Computed values

When CoAuIn [Imma] is calculated with r2SCAN, the average volume per atom is 18.9 Å³ per atom.
We ran r2SCAN on Zr₂Ni₁₂Si₇ [P-3] and found that its average volume per atom is 12.2 Å³ per atom.
When MgTaCo₆ [P4/mmm] is calculated with HSE06, the average volume per atom is 12.7 Å³ per atom.
We ran PET-OMat-S (machine-learned potential) on PbCd₂Se₃ [P2₁/m] and found that its average volume per atom is 27.1 Å³ per atom.
When Gd₃HfO [P-4m2] is calculated with MACE-MPA-0 (machine-learned potential), the average volume per atom is 23.1 Å³ per atom.
When HfNiSi₃ [Cmmm] is calculated with PET-OMat-S (machine-learned potential), the average volume per atom is 14.9 Å³ per atom.
When K3AsP2 [C2/c] (+1.6% uniaxial strain along [100]) is calculated with vdW-DF, the average volume per atom is 34.8 Å³ per atom.
When Ag₄Sn₃Se₈ [R-3m] is calculated with r2SCAN, the average volume per atom is 25.0 Å³ per atom.
When AgPS [Pnma] (at 2 GPa) is calculated with HSE06, the average volume per atom is 20.3 Å³ per atom.
We ran PBEsol on NaYO2 [P63/mmc] (at 10 GPa) and found that its average volume per atom is 12.6 Å³ per atom. In experiments on NaYO2 (C2/c) at ambient pressure, the volume is 13.62 Å³/atom (diffraction).
We ran PET-OMat-S (machine-learned potential) on Sc₂IrCo [P4/mmm] and found that its average volume per atom is 16.2 Å³ per atom.
We ran PBEsol on AgCuGa₂Te₃Se [Cm] and found that its average volume per atom is 26.9 Å³ per atom.